Computed values

DFT (LDA) gives the (101) surface of Sc5ZrAu4 (P4/mmm) (9.8 Å film) a calculated E_gap of 0.00 eV.

DFT-r2SCAN predicts that a neutral F vacancy (site 3 of 3) in Pd2InF8 (C2/m) (33-atom cell) (remark: doubtful: the average over energy may be far from the value at the Fermi level itself, and can even change the other way) has a N(E) within ~0.4 eV of E_F of 0.232 states/eV per atom.

DFT-HSE06 predicts that a (100)-oriented PdTl2Br2Cl4 surface (I4/mmm, tetragonal) (13.9 Å thin film) has a calculated E_gap of 1.67 eV.

DFT-PBEsol predicts that Ba3SrPd2Ag6Ga8 (Fmm2, orthorhombic) has a calculated E_gap of 0.00 eV.

DFT-HSE06 predicts that a Ni substitutional on Ir in a sheet of IrSF (on 1 of 12 sublattice sites) (remark: doubtful) has a CBM depth below vacuum of 5.53 eV.

r²SCAN+rVV10 gives a (100)-oriented KMoPO5Cl surface (P4/nmm, tetragonal) (9.7 Å thin film) a CBM depth below vacuum of 4.51 eV.

DFT-PBEsol predicts that a neutral vacancy on the Ni sublattice in Zr2Ni2Sn (P4_2/mnm, tetragonal) (40-atom supercell) has a N(E) within ~0.4 eV of E_F of 0.584 states/eV per atom.

vdW-DF3-opt2 gives SnCd2HgS4 (I-4, tetragonal) (remark: doubtful: it includes the strain energy of another functional's geometry) a ΔE_mix vs. I-42m SnHg3S4 and I-42m SnCd3S4 of 1.760 meV atom⁻¹.

SCAN+rVV10 gives a Ni substitutional on Au in PtAu2Zn (P4/mmm, tetragonal) (on 1 of 16 sublattice sites) a N(E) within ~0.4 eV of E_F of 0.251 states/eV per atom.

DFT-r2SCAN predicts that a (100)-oriented Nb3AsP2 surface (Fdd2, orthorhombic) (4.8 Å thin film) (remark: doubtful: it includes the strain energy of another functional's geometry) has a surface energy per unit area of 1.88 J m⁻².

DFT-PBEsol gives Mg2CdZnS3Te (Pm, monoclinic) a formation energy from the elements of -0.94 eV atom⁻¹.

DFT-r2SCAN predicts that a (001)-oriented Pt8In surface (I4/mmm, tetragonal) (3.9 Å thin film) has a surface energy per unit area of 1.91 J m⁻².

DFT-PBEsol gives a (110)-oriented CrRh4 surface (I4/m, tetragonal) (12.6 Å thin film) a work function of 4.68 eV.

PET-OMat-S (machine-learned potential) predicts that Ir3Cu4Al3 (P2/m, monoclinic) has a softest optical mode frequency at q = 0 (negative if unstable) of 64.74 cm-1.

PBEsol+D3(BJ) gives a Se substitutional on As (site 7 of 7) in InGa5AlAs7 (Cm, monoclinic) (on 1 of 21 sublattice sites) (remark: doubtful: it includes the strain energy of another functional's geometry) a substitutional energy of 0.38 eV.

DFT-r2SCAN predicts that the (001) surface of BaPtGa (P213) (10.2 Å film) has a mean nearest-neighbour (NN) spacing of 2.652 Å, a vertical distance between the film's topmost and bottommost nuclei of 8.557 Å and a shortest interatomic distance d_min of 2.390 Å.

PET-OMAD-S+D3(BJ) (machine-learned potential) gives a (111)-oriented Cs2GeBr6 surface (Fm-3m, cubic) (12.3 Å thin film) a surface energy per unit area of 0.22 J m⁻².

Experimentally, YCuAl (P-62m) has a = 7.033, c = 4.023 Å (Single-crystal X-ray diffraction). DFT-r2SCAN predicts that YCuAl (P-62m, hexagonal) (remark: doubtful: the k-mesh, or the interpolation on it, may be too coarse) has an a-axis lattice constant of 7.178 Å and a c of 3.832 Å.

DFT-r2SCAN gives a neutral vacancy on the Fe sublattice in MnFeBr4 (R-3m, rhombohedral) (24-atom supercell) a N(E) within ~0.4 eV of E_F of 0.323 states/eV per atom, a spin polarization P close to the Fermi level of -19.81 %, a M_tot per cell of 33.99 μ_B and a maximum local spin moment of 4.598 μ_B.

r²SCAN+rVV10 gives a Pb substitutional on In (site 2 of 6) in In6AlP7 (R3m, rhombohedral) (on 1 of 18 sublattice sites) (remark: doubtful) a M_tot per cell of 0.248 μ_B and a maximum local spin moment of 0.037 μ_B.

HSEsol predicts that IrPdSi2 (Pmc2_1, orthorhombic) has a N(E) within ~0.2 eV of E_F of 0.151 states/eV per atom.

DFT-r2SCAN gives a Si substitutional on Al in Hf2Al (I4/mcm, tetragonal) (12.5% Si doping) an a-axis lattice constant of 6.770 Å, a c of 5.238 Å, an average nearest-neighbor distance at the 10-coordinate dopant site of 2.802 Å and a relative change in volume per atom of -1.087 %.

N12 predicts that infinite-layer SrCuO2 has a volume of 13.0 A^3/atom.

r²SCAN+rVV10 gives a neutral Ge vacancy in Co3Ga3Ge (R-3m) (28-atom cell) a N(E) within ~0.4 eV of E_F of 0.422 states/eV per atom, a spin polarization P close to the Fermi level of 14.65 %, a M_tot per cell of 5.254 μ_B and a maximum local spin moment of 0.507 μ_B.

HSEsol predicts that antiperovskite Ba3SnO (Pm-3m, cubic) has a calculated E_gap of 0.00 eV.

r²SCAN+SOC predicts that a (001)-oriented Sr2Pt2Al3 surface (C2/m, monoclinic) (19.4 Å thin film) has a N(E) within ~0.2 eV of E_F of 0.367 states/eV per atom.

DFT-r2SCAN gives Pt2Ni3Al5 (P4/mmm, tetragonal) a N(E) within ~0.2 eV of E_F of 0.376 states/eV per atom.

PET-OMat-S (machine-learned potential) gives a (100)-oriented FeNi4 surface (C2/m, monoclinic) (3.6 Å thin film) a surface energy per unit area of 2.42 J m⁻².

DFT-PBEsol gives a neutral N vacancy in MgRh2NiN (P4/mmm) (30-atom cell, from the pure elements) a ΔE_f of -0.02 eV.

DFT-r2SCAN predicts that a (11-20)-oriented CoCuIn3 surface (P3m1, trigonal) (8.8 Å thin film) has a N(E) within ~0.2 eV of E_F of 0.529 states/eV per atom.

DFT (LDA) gives Nb23ReAl8 (I-4m2) a N(E) within ~0.4 eV of E_F of 1.209 states/eV per atom.

r²SCAN+rVV10 gives an As substitutional on Te (site 2 of 2) in NbWSe3Te (P3m1, trigonal) (on 1 of 6 sublattice sites) an a-axis lattice constant of 3.429 Å, a c of 26.43 Å, an average nearest-neighbor distance at the 3-coordinate dopant site of 2.524 Å and a relative change in volume per atom of -1.081 %.